Calculations on Cs2NaSbCl6 double perovskite in Fm-3m with B3LYP yield a calculated energy band gap of 4.36 eV. Calculations on Al3In2NP4 in Cm, No. 8 (+2% (010) biaxial strain) with MACE-MPA-0 (machine-learned potential) yield a cell volume per atom of 20.6 Å³/atom. With SevenNet-0 (machine-learned potential), we obtain for W2CO in P-6m2, No. 187 a cell volume per atom of 11.4 Å³/atom. With PBEsol, we obtain for CrZnTe2 in Pmmm, No. 47 (remark: not the ground state) a ΔEf of 0.02 eV/atom. Calculations on HgS in P63mc with SevenNet-l3i5 (machine-learned potential) yield a ΔEf of -0.14 eV/atom. As measured, HgS (phase not stated) has a formation enthalpy of -58.2 kJ/mol (298 K). Calculations on beta-tungsten disilicide (-4.5% (0001) biaxial strain) with PBE yield a mh* (harmonic average over directions) of 0.678 m₀, a strain energy of 83.50 meV atom⁻¹ and a mean biaxial stress (tension positive) of -23.95 GPa. Calculations on MoNiSi in F-43m with PBEsol yield a ΔEf of -0.01 eV/atom. Calculations on ordered Mg0.5Hg0.5S in R3m, No. 160 (-3% (0001) biaxial strain) with LDA yield a strain energy of 13.85 meV atom⁻¹ and a mean biaxial stress (tension positive) of -3.066 GPa. Calculations on SnAl2SrO6 in I-42m, No. 121 (under 2 GPa) with PBEsol yield a conduction-band effective mass of 0.32 m₀. Calculations on anti-Ruddlesden-Popper Sr4Sb2O in I4/mmm, No. 139 with WC yield a mh* (harmonic average over directions) of 0.265 m₀. With PBEsol, we obtain for ordered W0.6Mo0.4 in Fmmm, No. 69 a unit cell dimension a of 3.145 Å, a lattice parameter b of 4.452 Å, a c-axis lattice parameter of 22.25 Å, a theoretical density of 15.85 g/cm3 and an average nearest-neighbour interatomic distance of 2.718 Å. With PBE, we obtain for CoRu2Mo in P-6m2, No. 187 (remark: doubtful: it includes the strain energy of another functional's geometry) a ΔEf of 0.15 eV/atom. With PBE, we obtain for ordered Ge0.25Si0.75O2 in C2/m, No. 12 (-2.4% (001) biaxial strain) a lowest Γ-point phonon frequency excluding acoustic modes (imaginary reported as negative) of 215.4 cm⁻¹. Calculations on hafnium silicate (HfSiO4) in Cmmm, No. 65 with r²SCAN+D3(BJ)-ATM yield a polycrystalline shear modulus in the Voigt-Reuss-Hill approximation of 144.6 GPa and an isotropic Young's modulus in the Voigt–Reuss–Hill (VRH) scheme of 367.8 GPa. Measurements on HfSiO4 (I41/amd) find a Young's modulus of 297 GPa (powder, nanoindentation). Calculations on Si5CGe4 in R3m, No. 160 (+2% strain along [0001], no Poisson relaxation) with MACE-MPA-0 (machine-learned potential) yield a strain energy of 3.436 meV atom⁻¹ and a uniaxial stress (+ tensile, − compressive) of 2.764 GPa. With SevenNet-l3i5+D3(BJ) (machine-learned potential), we obtain for GdOBr in P4/nmm a lowest Γ-point phonon frequency excluding acoustic modes (imaginary reported as negative) of 71.25 cm⁻¹. Calculations on hexagonal neodymium oxide (+1% (0001) biaxial strain) with PBEsol yield a strain along the (0001) plane normal of -1.176 %. Calculations on ordered Zr0.5Ti0.5Si2 in F222, No. 22 (ε_[001] = +2%, uniaxial) with PBEsol yield a maximum distance from Ti to its first-shell neighbors of 2.880 Å and an average transverse strain of -0.291 %. Calculations on Pb3ZnS4 in R-3m with PBE+D3(BJ) (remark: without LO-TO splitting) yield a highest optical phonon frequency at Γ of 252 cm⁻¹. Calculations on barium calcium tungstate (Ba2CaWO6) in I4/m, No. 87 (+1.2% (110) biaxial strain) with PBEsol yield a calculated minimum vertical band gap of 2.918 eV. When unstrained Ba2CaWO6 (I4/m) is measured, the optical gap is 3.6 eV (at room temperature, from the onset of optical absorption). Calculations on AlGa2Sb3 in Imm2, No. 44 with rSCAN yield a conduction-band effective mass of 0.05 m₀. With r2SCAN, we obtain for AlGa2SbAs2 in Cm, No. 8 (+2% (001) biaxial strain) a cell volume per atom of 25.4 Å³/atom. Calculations on yttrium orthoaluminate (YAlO3) in R-3, No. 148 with SevenNet-0 (machine-learned potential) yield a second-order elastic constant C44 of 71.92 GPa. With PBEsol, we obtain for GaB3N2As2 in Amm2, No. 38 a cell volume per atom of 11.2 Å³/atom.